Calculated properties

YAG (Al₅Y₃O₁₂) (Ia3̄d, cubic), single point on the r2SCAN geometry
functional: G₀W₀@r2SCAN
theoretical minimum direct band gap: 7.42 eV
lab value: band gap 8.0 eV

Na3AlF6 (P21/c)
functional: r2SCANh
theoretical minimum direct band gap: 9.17 eV

marcasite-type RuSb₂ (Pnnm, orthorhombic), single point on the r2SCAN geometry
functional: B3LYP
theoretical minimum direct band gap: 1.30 eV
lab value: smallest direct gap 0.79 eV (orthorhombic marcasite-type, single crystal, along c, infrared reflectivity)

rhodochrosite (MnCO₃)
functional: B3LYP
theoretical minimum direct band gap: 5.62 eV

WAg₂O₄ (Pnn2, orthorhombic)
functional: PBE0
theoretical minimum direct band gap: 4.08 eV
lab value: optical gap 3.22 eV (at an unstated temperature, on a commercial sample)

MoI₂ (Cmce, orthorhombic)
functional: HSE
remark: it relaxed far from the starting structure
theoretical minimum direct band gap: 2.65 eV

CsScSe₂O₆ (Pnma, orthorhombic), single point on the r2SCAN geometry
functional: G₀W₀@r2SCAN
theoretical minimum direct band gap: 7.22 eV
lab value: optical gap 5.2 eV (298 K, UV-vis diffuse reflectance)

pyrite FeS₂
functional: optB88-vdW
theoretical minimum direct band gap: 0.51 eV